At the LDA level, monoclinic Ge₄SSeTe₂ in C2/m shows a cell volume per atom of 22 Å³/atom.
According to PBE, orthorhombic YCoGa in Pnma has a maximum spin magnetic moment on a single atom of 0.000 μB.
At the PET-MAD-S 1.6+D3(BJ) (machine-learned potential) level, B4NP3 in Pmm2 shows a Hill-averaged shear modulus GH of 167.7 GPa and a polycrystalline Young's modulus (Hill) of 389.3 GPa.
At the AM05 level, orthorhombic FeNiB₂ in Amm2 (+2% [010] uniaxial strain) shows a density of states within about 0.2 eV of the Fermi energy of 0.486 states/eV per atom, an average vF of 2.851 10⁵ m/s, a spin polarization around the Fermi energy of 0.83 % and a maximum spin magnetic moment on a single atom of 0.962 μB.
At the PBE level, Ga3NPAs in P3m1 shows a cell volume per atom of 19 Å³/atom.
According to PBEsol, half-Heusler TiPtGe in F4̄3m (+2.4% [001] uniaxial strain) has an energy difference ΔE with respect to the unstrained lattice of 3.279 meV per atom and a uniaxial stress (tension positive) of 2.675 GPa.
According to PBEsol, monoclinic SnGeSb₄Se₈ in Cm (biaxially strained by -3% in the (010) plane) has a length of lattice vector a of 12.38 Å, a b lattice parameter of 5.710 Å, a lattice constant c of 11.12 Å, a crystal density of 6.107 g/cc, a nearest-neighbor distance averaged over all atoms of 2.664 Å and a minimum first-shell distance around Sb of 2.647 Å.
At the PBEsol level, tetragonal MgTaNbO₆ in P4̄2₁m (-2.4% strain along [001], no Poisson relaxation) shows an energy difference ΔE with respect to the unstrained lattice of 8.353 meV per atom and a uniaxial stress (tension positive) of -10.03 GPa.
According to rSCAN, tetragonal Sn₂ZrTiO₆ in P4/mmm has a theoretical smallest direct gap of 1.382 eV.
At the PBEsol level, tetragonal B₃P₂As in I4̄m2 (+1% [100] uniaxial strain) shows a frequency of the lowest Γ-point optical mode (negative values denote imaginary frequencies) of 208.7 1/cm.
According to PBEsol, Na2TaNbO6 in P4/mmm (-4.5% biaxial strain in the (001) plane) (remark: doubtful) has a hole eff. mass (directional harmonic avg.) of 1.583 m₀.
According to SevenNet-l3i5 (machine-learned potential), cubic CaNdZnTaO₆ in F4̄3m has a formation energy per atom of -2.6 eV atom⁻¹.
According to LDA, rhombohedral ZnGeN₂ in R3m has a cell volume per atom of 11 Å³/atom. Experiment gives ZnGeN2 (Pna21) a volume of 11.40 Å³/atom (diffraction).
At the PBE level, Pb3C2Ge in Cmc21 (at 8 GPa) shows a density of states within about 0.4 eV of the Fermi energy of 0.319 states/eV per atom.
At the HSE06@PBE level, orthorhombic NaTaO₃ in Pnma (at 6 GPa) shows a theoretical smallest direct gap of 4.762 eV. In the lab, NaTaO3 (orthorhombic, Pnma) at ambient pressure shows a band gap of 4.1 eV (direct).
At the PET-MAD-S 1.6 (machine-learned potential) level, Ti3W3Sb2 in R32 (remark: without LO-TO splitting) shows a top zone-centre optical mode of 297 1/cm.